vdW-DF2 predicts that Au2Sb [P4/nmm] has a density of states N(E) averaged over approximately EF ± 0.2 eV of 0.482 states/eV per atom.
PBEsol gives TaMoGeSi3 [#38] (ε_biax = +1.5% in the (001) plane, all other strains zero) a density of states N(E) averaged over approximately EF ± 0.2 eV of 0.271 states/eV per atom, an elastic strain energy of 8.879 meV/atom and an average in-plane normal stress (+ tensile, − compressive) of 6.504 GPa.
PBE predicts that Ta [Im-3m] has a density of states N(E) averaged over approximately EF ± 0.2 eV of 1.352 states/eV per atom, a Fermi velocity averaged over the Fermi surface of 5.867 10⁵ m/s, a direction-averaged Drude plasma frequency of 8.725 eV and a ρ × λ (directional average) of 4.285 10⁻¹⁶ Ω m². In the lab, it shows a plasma energy of 7.2 eV (295 K, Drude fit).
r2SCAN+rVV10 gives Cr2SbTe [#187] a density of states N(E) averaged over approximately EF ± 0.2 eV of 0.287 states/eV per atom, a Fermi velocity averaged over the Fermi surface of 4.560 10⁵ m/s, a spin polarization ratio near the Fermi energy of 91.78 % and a maximum spin magnetic moment on a single atom of 3.654 μ_B.
PBE gives Zn6AlSb [#166] a density of states N(E) averaged over approximately EF ± 0.2 eV of 0.349 states/eV per atom.
PBE predicts that SnPbGe2 [#115] (uniaxially strained by +1.5% along [100]) has a density of states N(E) averaged over approximately EF ± 0.2 eV of 0.135 states/eV per atom, an elastic strain energy of 1.156 meV/atom and a uniaxial tensile stress (negative in compression) of 0.869 GPa.
PBEsol gives FeNiB2 [#26] (remark: doubtful) a density of states N(E) averaged over approximately EF ± 0.2 eV of 0.228 states/eV per atom.
revTPSS gives Zr3NbC4 [#166] (-1% (0001) biaxial strain) a density of states N(E) averaged over approximately EF ± 0.2 eV of 0.266 states/eV per atom.
LDA predicts that Sr2TiTaO6 [#123] has a density of states N(E) averaged over approximately EF ± 0.2 eV of 0.204 states/eV per atom.
LDA+SOC predicts that Cu2PbNP [#123] (at 6 GPa) has a density of states N(E) averaged over approximately EF ± 0.2 eV of 0.570 states/eV per atom.
r²SCAN gives LiAg2Sn [#225] (keeping the LiPd2Sn lattice) a density of states N(E) averaged over approximately EF ± 0.2 eV of 0.199 states/eV per atom and a Fermi velocity averaged over the Fermi surface of 13.57 10⁵ m/s.
r2SCAN+rVV10 gives ScBN2 [#25] (keeping the AlBN2 lattice) a density of states N(E) averaged over approximately EF ± 0.2 eV of 0.141 states/eV per atom.
r2SCAN+rVV10 gives CoPbH3 [Cmcm] (+1.2% biaxial strain in the (010) plane) a density of states N(E) averaged over approximately EF ± 0.2 eV of 0.433 states/eV per atom, an elastic strain energy of 1.308 meV/atom and an average in-plane normal stress (+ tensile, − compressive) of 1.720 GPa.
PBE gives YScSb4 [#38] a density of states N(E) averaged over approximately EF ± 0.2 eV of 0.541 states/eV per atom.
PBE gives TiRh [#221] (keeping the MnRh lattice) a density of states N(E) averaged over approximately EF ± 0.2 eV of 1.272 states/eV per atom and a Fermi velocity averaged over the Fermi surface of 3.720 10⁵ m/s.
PBE predicts that K2HgAs [#194] has a density of states N(E) averaged over approximately EF ± 0.2 eV of 0.491 states/eV per atom.